Computed values

Q: What does r2SCAN meta-GGA give for CaScF5 in C2/c?
A: The energy above hull is 35 meV/atom, the cohesive energy is 5.72 eV/atom and the density is 2.77 g/cm³.

Task: estimate the r2SCAN+rVV10 result for NH4(HF)4F in I4_1/a.
Answer: hole mass (in the ab plane) 29 m_e

Q: What does r2SCAN+rVV10 give for CaAu2Bi2 in P21/m?
A: The permittivity at 633 nm (ε1) is -0.42 and the permittivity at 633 nm (ε2) is 22.

Task: estimate the r2SCAN+rVV10 result for Ca5GaCl5 in C2/m.
Answer: electron mass (at 8° from c) 0.34 m_e, electron mass (at 8° from the normal to the bc plane) 0.48 m_e and electron mass (along b) 1.5 m_e

Q: What does r2SCAN meta-GGA give for La6Ir2In in C2/m?
A: The resistivity times mean free path along worst axis is 33.0 ×10⁻¹⁶ Ω m².

Task: estimate the r2SCAN meta-GGA result for Mg5Rh2 in P63/mmc.
Answer: energy of formation -0.37 eV/atom

Task: estimate the r2SCAN meta-GGA result for NbAu8 in I4/mmm.
Answer: mean Bader basin volume (Nb) 13.1 Å³ and mean Bader basin volume (Au) 18.2 Å³

Q: What does r2SCAN meta-GGA give for Sr2NiIr3Si4 in P-4m2?
A: The calculated band gap is 0.00 eV.

Task: estimate the r2SCAN meta-GGA result for Mg2Pd5 in C2/c.
Answer: elastic constant (C46) -15.4 GPa

Task: estimate the r2SCAN+U result for La2NiGeO6 in C2/m.
Answer: distance to the next valence band of its spin 0.15 eV

Task: estimate the r2SCAN+rVV10 result for TiGeSe3 in P-1.
Answer: bulk modulus 36 GPa

Q: What does r2SCAN meta-GGA give for Ti3Fe2Zn3 in P-62m?
A: The energy of formation is -0.14 eV/atom.

Task: estimate the r2SCAN meta-GGA result for La2IrCu in P2_1/m.
Answer: volume 24.5 Å³/atom

Task: estimate the r2SCAN meta-GGA result for Sr3PdGe3 in C2/m.
Answer: volume 26.6 Å³/atom

Task: estimate the r2SCAN+rVV10 result for Ba3Ca2As4 in C2/m.
Answer: energy of formation -1.32 eV/atom

Task: estimate the HSE06 hybrid DFT result for MgZnO2 in R-3m.
Answer: calculated least direct gap 3.97 eV and calculated band gap with spin-orbit coupling 3.47 eV
In experiments on Mg0.5Zn0.5O (alloy), the band gap is 4.5 eV (film, metastable solid solution). In experiments on MgZnO2 (alloy, P63mc), the band gap is 4.5 eV (film).

Q: What does r2SCAN meta-GGA give for Mg3Pd2Au3 in Pmmm?
A: The electrons per atom (filled shells, Pd 4d) is 9.6, the band centre from the Fermi level (filled shells, Pd 4d) is -3.01 eV, the electrons per atom (filled shells, Au 5d) is 9.8 and the band centre from the Fermi level (filled shells, Au 5d) is -4.98 eV.

Task: estimate the r2SCAN + SOC result for FePd3 in Imm2.
Answer: magnetic anisotropy constant 0.37 MJ/m³, magnetic anisotropy energy 0.13 meV per magnetic atom, magnetic anisotropy field 1.1 T, magnetic hardness parameter 0.80, bound on the energy product 147 kJ/m³ and spin magnetisation 0.86 T
When FePd3 (Cu3Au type (L1_2), Pm-3m) is measured, the saturation moment per atom is 0.975 μB.

Task: estimate the r2SCAN meta-GGA result for Hf2NbAl in P4/mmm.
Answer: mean Bader basin volume (Hf) 17.7 Å³, mean Bader basin volume (Nb) 21.9 Å³ and mean Bader basin volume (Al) 20.0 Å³

Task: estimate the r2SCAN+rVV10 result for NaTaOCl4 in C2.
Answer: hole mass (along c) 1.2 m_e, hole mass (normal to the bc plane) 11 m_e and hole mass (along b) 35 m_e

Task: estimate the r2SCAN meta-GGA result for Sc2Ni3PtGa2 in P3m1.
Answer: mean Bader basin volume (Sc) 10.5 Å³, mean Bader basin volume (Ni) 15.2 Å³, mean Bader basin volume (Pt) 23.3 Å³ and mean Bader basin volume (Ga) 15.0 Å³

Q: What does r2SCAN meta-GGA give for KGaF4 in Pnma?
A: The energy of formation is -3.03 eV/atom.

Task: estimate the r2SCAN+U result for orthorhombic CsFeO2.
Answer: nearest neighbours (Fe–O) 1.87 Å and nearest neighbours (Cs–O) 3.07 Å

Task: estimate the r2SCAN meta-GGA result for Mg12In3Bi in P4/mmm.
Answer: calculated band gap with spin-orbit coupling 0.00 eV

Q: What does r2SCAN meta-GGA give for Ag3Zn4 in I4/mmm?
A: The wavelength (dip in reflectance) is 420 nm and the reflectance (dip in reflectance) is 68 %.

Task: estimate the r2SCAN meta-GGA result for RaSrCaSeO6 in F-43m.
Answer: electron density of states mass 0.51 m_e, effective density of conduction states at 300 K 9.2e+18 per cm³, distance to the next conduction band 2.73 eV, hole mass 2.7 m_e, hole density of states mass 8.6 m_e and effective density of valence states at 300 K 6.3e+20 per cm³

Q: What does r2SCAN meta-GGA give for Ca2Mg3Ga4 in Cmce?
A: The electrons per atom (filled shells, Ga 4s) is 1.5, the band centre from the Fermi level (filled shells, Ga 4s) is -6.15 eV, the electrons per atom (filled shells, Ga 4p) is 3.0 and the band centre from the Fermi level (filled shells, Ga 4p) is -2.42 eV.

Task: estimate the r2SCAN+U+rVV10 shifted to the HSE06 gap result for RbMgTiBr6 in C2/c.
Answer: refractive index at long wavelengths 1.79, electronic permittivity 3.19, refractive index at 589 nm 1.84, birefringence at long wavelengths 0.026, birefringence at 589 nm 0.033 and onset of direct absorption at 1 per μm 3.80 eV

Task: estimate the r2SCAN meta-GGA result for Ac2O2S in P-3m1.
Answer: distance to the next valence band 0.00 eV

Q: What does r2SCAN meta-GGA give for Ti2Pd9Pt in P4/mmm?
A: The wavelength (dip in reflectance) is 450 nm and the reflectance (dip in reflectance) is 63 %.

Q: What does r2SCAN meta-GGA give for LaNi2Al in Pmmn?
A: The absorption of a small sphere in water (400 to 700 nm) is 19 μm²/μm³ and the absorption of a small sphere in water (700 to 1350 nm) is 4.5 μm²/μm³.

Q: What does r2SCAN+rVV10 give for CaCl2F2 in C2/m?
A: The energy of formation is -2.54 eV/atom.